First-principles data

Calculations on Sn3SiSeO7 (space group C2, #5) with HSE06 yield a calculated bandgap energy of 1.90 eV.
Calculations on a sheet of HfVS2Se2 (space group Cm) (1 layer) with r2SCAN+D3(BJ)-ATM yield a calculated bandgap energy of 0.00 eV.
Calculations on LiCdPSe4(1 0 0) surface (space group I-4, #82) (12.4 Å film) with MGGAC yield a calculated bandgap energy of 2.74 eV.
With HSE06, we obtain for Zr6MoAg (space group C2/m, #12) a calculated bandgap energy of 0.00 eV.
With HSE12, we obtain for Ba2HgAsBi(1 0 0) surface (space group Cmc2_1, #36) (9.5 Å film) a calculated bandgap energy of 0.79 eV.
With evGW0@r2SCAN, we obtain for alpha-lithium metagallate a calculated bandgap energy of 6.69 eV. Experimentally, LiGaO2 (Pna21) has a band gap of 5.6 eV (powder, optical band gap).
Calculations on ZnHg5Te6 (space group P31m, #157) with HSE06 yield a calculated bandgap energy of 0.26 eV.
Calculations on the (11-20) surface of YCo2Zn (space group R3m) (8.0 Å film) with HISS yield a calculated bandgap energy of 0.00 eV.
With HSE06, we obtain for Mn4GaAl (space group Cmmm, #65) a calculated bandgap energy of 0.00 eV.
Calculations on a (110) surface slab of Co2Pt2NiAl (about 8 Å thick, with B for the outermost Al) with PBEsol yield a calculated bandgap energy of 0.00 eV.
With PBEsol, we obtain for NbRu3Ge2(1 1 0) surface (space group P4/mmm, #123) (8.5 Å film) a calculated bandgap energy of 0.00 eV.
Calculations on Cd3Se2Te(0 1 0) surface (space group Fdd2, #43) (19.8 Å film) with PBEsol yield a calculated bandgap energy of 0.91 eV.
With r2SCAN, we obtain for the (010) surface of AgInHfS3 (space group Cmcm) (15.0 Å film) a calculated bandgap energy of 0.58 eV.
With r2SCAN, we obtain for KTlCdSiS4 (space group I222) a calculated bandgap energy of 3.25 eV.
Calculations on HfSn2S2Te3Se (space group P1, #1) with r2SCAN+D3(BJ) (remark: doubtful: it relaxed to a cell whose proportions differ from the given one's by over 8%) yield a calculated bandgap energy of 0.00 eV.
With HSE06, we obtain for the (100) surface of MgPt5Ag2 (space group I4/mmm) (7.9 Å film) a calculated bandgap energy of 0.00 eV.